NaTa₃O₈ (Ibam, No. 72) was studied in r2SCAN, where its theoretical smallest direct gap equals 3.38 eV.
Ca₂CdP₂ (Cmc2₁, No. 36) was studied in HSE06, where its theoretical smallest direct gap equals 2.03 eV, its theoretical SOC-corrected band gap equals 2.02 eV, its ρ equals 3.54 g/cm³ and its E_hull (compound itself excluded from the hull) equals -43 meV per atom. In experiments on it, the optical gap is 1.98 eV (at an unstated temperature, by optical measurements).
Pd2Sc2O7 (Fd-3m) (no spin) was studied in HSE06, where its theoretical smallest direct gap equals 3.24 eV and its ρ equals 5.92 g/cm³.
Within HSE06, Sc2CS (R-3m) is found to have a theoretical smallest direct gap of 1.13 eV, a ρ of 3.67 g/cm³ and an E_hull (compound itself excluded from the hull) of -72 meV per atom.
Within HSE06, Sr₂LaBiO₆ (P2₁/c, No. 14) is found to have a theoretical smallest direct gap of 4.03 eV, a theoretical SOC-corrected band gap of 3.65 eV, a ρ of 6.53 g/cm³ and an E_hull (compound itself excluded from the hull) of -13 meV per atom.
Within r²SCAN+rVV10, B1 lead selenide is found to have a theoretical smallest direct gap of 0.56 eV. In the lab, it shows a smallest direct gap of 0.29 eV (rocksalt, 300 K).
InSiS3 (P-31m) was studied in HSE06, where its theoretical smallest direct gap equals 2.91 eV and its theoretical SOC-corrected band gap equals 2.23 eV.
Within HSE06, orthorhombic perovskite terbium cobaltite (remark: 4f levels left out) is found to have a theoretical smallest direct gap of 3.16 eV.